Crystal	Space group	Case	Theory	Remark	Result	experimental value
Sb₂OSeS	P1, No. 1	-	GGA-PBEsol	-	lowest q = 0 optical phonon frequency ν_opt (minus sign if imaginary) 29.52 cm⁻¹	-
Cs₂MnCl₄Br₂	I4/mmm, No. 139	-	GGA-PBEsol	-	bulk modulus B0 11 GPa	-
Rb₂TeBr₄I₂	C2/m, No. 12	-	r²SCAN	-	lowest q = 0 optical phonon frequency ν_opt (minus sign if imaginary) 23.05 cm⁻¹; relative permittivity εr (electronic contribution, averaged over directions) 4.055; static refractive index n(0) averaged over directions 2.014	-
V₂MoAu	P4/mmm, No. 123	-	r²SCAN	-	(ρλ)_ab 8.452 10⁻¹⁶ Ω m²	-
Ti3RuRh2	P4/mmm	-	GGA-PBEsol	-	volume 14.3 Å^3/atom	-
CsRbHOCl	P1, No. 1	-	r2SCAN+D3(BJ)	-	ΔEf -1.76 eV per atom	-
Rh₂CdIn₃	Fmmm, No. 69	-	r²SCAN	-	lowest q = 0 optical phonon frequency ν_opt (minus sign if imaginary) 33.17 cm⁻¹	-
Sr₂FeAuO₆	R3̄, No. 148	-	AM05	not the ground state; doubtful: it includes the strain energy of another functional's geometry	ΔEf -1.60 eV per atom	-
RbMgAs3O6	R3	-	HSE	-	calculated bandgap energy 5.00 eV	-
Ga₄Al	C2/m, No. 12	-	r²SCAN	-	ΔEf 0.13 eV per atom	-
Sr₃LaFe₄C₄	I4mm, No. 107	lattice fixed to that of Ca₃LaFe₄C₄	MACE-MPA-0 (machine-learned potential)	-	lowest q = 0 optical phonon frequency ν_opt (minus sign if imaginary) 54.93 cm⁻¹	-
TaZrC₂	Pmmn, No. 59	-	GGA-PBEsol	-	mean density of states in a window of roughly ±0.2 eV centred on EF 0.277 states/eV per atom	-
Pb₂SeTe	R3̄m, No. 166	(0001)-plane biaxial strain: +3%, cell clamped out of plane	optB88-vdW	-	calculated Eg^dir 0.769 eV	unstrained PbSe0.5Te0.5 (alloy, Fm-3m): band gap = 0.3 eV (300 K, optical gap)
NiCuSn₄	P4/mmm, No. 123	strained +2.4% in shear between [110] and [001]	r²SCAN	-	lowest q = 0 optical phonon frequency ν_opt (minus sign if imaginary) 63.57 cm⁻¹	-
B₆O	R3̄m, No. 166	-	optPBE-vdW	-	volume 7.4 Å^3/atom	volume = 7.37 Å³/atom (diffraction)
GaAl₂P₂As	Imm2, No. 44	-	GGA-PBEsol	without LO-TO splitting	top zone-centre optical mode 429 cm⁻¹	-